Calculated properties

Task: estimate the PBEsol result for V3W4N7 [P3m1] (-1.6% uniaxial strain along [0001]).
Answer: density of states within about 0.4 eV of the Fermi level 0.414 states/eV per atom, energy relative to the unstrained cell 5.740 meV/atom and uniaxial stress, positive in tension -12.10 GPa

Task: estimate the GFN1-xTB (tight binding) result for ordered Al0.75In0.25As [P-43m].
Answer: volume 22.6 Å³/atom

Q: What does SevenNet-0 (machine-learned potential) give for Ce2SbO2 [I4/mmm]?
A: The volume is 20.4 Å³/atom.
Experimentally, it has a volume of 22.05 Å³/atom (diffraction).

Q: What does PBE+D3(BJ) give for Bi3SbTe6 [R3m] (-0.8% biaxial strain in the (0001) plane)?
A: The lattice constant a is 4.324 Å, the lattice constant c is 60.83 Å, the density is 7.660 g/cm³, the mean distance to the nearest neighbour is 3.077 Å, the shortest distance from Te to its first shell of neighbours is 3.011 Å and the longest distance from Te to its first shell of neighbours is 3.233 Å.

Task: estimate the HSE06 result for SiGeO4 [Cmmm].
Answer: theoretical band gap 4.70 eV

Q: What does MACE-MPA-0 (machine-learned potential) give for ordered Mg0.2Cd0.8O [R3m]?
A: The volume is 16.1 Å³/atom.

Task: estimate the LDA result for Li2TaNbO6 [R3].
Answer: theoretical band gap 3.47 eV

Q: What does PBEsol give for Bi2O2Se [I4/mmm]?
A: The volume is 18.3 Å³/atom.
Measurements on it find a volume of 18.49 Å³/atom (diffraction).

Task: estimate the PET-OMat-S (machine-learned potential) result for bcc Fe [Im-3m] (+2.4% uniaxial strain along [001]).
Answer: volume 11.5 Å³/atom
Experiment gives unstrained Fe (Im-3m) a volume of 11.70 Å³/atom (8 K, diffraction).

Q: What does PBE+D3(BJ) give for wurtzite GaP [P63mc] (+1.5% biaxial strain in the (11-20) plane)?
A: The volume is 21.1 Å³/atom.
Measurements on unstrained GaP (F-43m) find a volume of 20.24 Å³/atom (diffraction).

Task: estimate the PET-OMAD-S (machine-learned potential) result for TaW3Ag [Cm] (+2% uniaxial strain along [001], other dimensions held).
Answer: energy relative to the unstrained cell 7.505 meV/atom and uniaxial stress, positive in tension 7.263 GPa

Q: What does rVV10 give for VSnAs2Cl2 [P2/m] (at 1 GPa)?
A: The magnetic moment is 0.14 μB/atom.

Q: What does PBEsol give for LiAsO3 [R-3c]?
A: The elastic constant C33 is 76.98 GPa, the elastic constant C44 is 18.83 GPa, the Poisson's ratio (Hill average) is 0.268, the longitudinal speed of sound in a polycrystal is 4.491 km/s, the transverse speed of sound in a polycrystal is 2.529 km/s and the elastic Debye temperature is 376.5 K.

Task: estimate the PBEsol result for MgZn3Se2Te2 [P3m1] (+0.8% biaxial strain in the (0001) plane).
Answer: hole mass (harmonic mean over directions) 0.304 m_e, energy relative to the unstrained cell 0.916 meV/atom and mean in-plane stress, positive in tension 0.777 GPa

Q: What does r2SCAN give for γ-TiAl?
A: The lowest optical phonon at the zone centre (negative if imaginary) is 278.6 cm⁻¹.

Q: What does HSE06@PBE give for corundum-type Rh2O3 (+1.5% biaxial strain in the (10-10) plane)?
A: The theoretical band gap is 1.88 eV.
Experiment gives unstrained Rh2O3 (Rh2O3-I, corundum, R-3c) an optical gap of 1.22 eV (indirect, weak transition near 830 nm, reflectance).

Q: What does WC give for Ru2CoNiAl4 [R-3m]?
A: The density of states within about 0.2 eV of the Fermi level is 0.209 states/eV per atom.

Task: estimate the HSE06@PBE result for La3YO6 [P3m1].
Answer: theoretical band gap 5.86 eV

Task: estimate the MACE-MPA-0+D3(BJ) (machine-learned potential) result for ZnInAlO4 [Imma].
Answer: lowest optical phonon at the zone centre (negative if imaginary) 97.54 cm⁻¹

Task: estimate the PBEsol result for ordered NiGe0.125Si0.875 [Cm] (-1% biaxial strain in the (001) plane).
Answer: density of states within about 0.4 eV of the Fermi level 0.272 states/eV per atom, energy relative to the unstrained cell 2.266 meV/atom and mean in-plane stress, positive in tension -3.062 GPa

Q: What does LDA give for TiCo [P-6m2]?
A: The volume is 12.6 Å³/atom.

Q: What does SevenNet-l3i5 (machine-learned potential) give for Y4SbO4Cl [C2/m]?
A: The volume is 19.1 Å³/atom.

Q: What does HSEsol give for a free-standing 2D crystal of ordered SnS1.25Se0.75 (-0.5% uniaxial strain in its plane, at right angles to a shortest lattice vector)?
A: The theoretical smallest direct gap is 1.715 eV.

Q: What does r2SCAN give for BaMn2As2 [I4/mmm] (at 20 GPa)?
A: The magnetic moment is 0.80 μB/atom.

Q: What does PBEsol give for a free-standing 2D crystal of HfTiN2Cl2 (on the lattice of HfZrN2Cl2) (remark: doubtful)?
A: The ionization potential is 7.10 eV.

Task: estimate the vdW-DF result for CsI3 [I4/mmm] (remark: doubtful).
Answer: density of states within about 0.2 eV of the Fermi level 1.556 states/eV per atom

Q: What does PBEsol give for Y2O3 [P-421c]?
A: The electron effective mass is 0.50 m_e.

Q: What does PBEsol give for MgB2HfO6 [R-3]?
A: The elastic Debye temperature is 600.8 K.

Task: estimate the HSEsol result for Sb4AlP2As3 [I-4m2].
Answer: theoretical band gap 0.00 eV

Task: estimate the PBEsol result for Ta3CN2 [Amm2] (+0.75% uniaxial strain along [010]).
Answer: lattice constant a 5.815 Å, lattice constant b 9.063 Å, lattice constant c 5.235 Å, density 14.03 g/cm³, mean distance to the nearest neighbour 2.083 Å and shortest distance from N to its first shell of neighbours 2.034 Å

Q: What does PBE give for Ta5NbN6 [R3] (at 3 GPa)?
A: The volume is 13.0 Å³/atom.

Task: estimate the PBE result for Mn2AuIn [P4/mmm].
Answer: density of states within about 0.4 eV of the Fermi level 0.551 states/eV per atom and largest spin moment on one atom 3.535 μB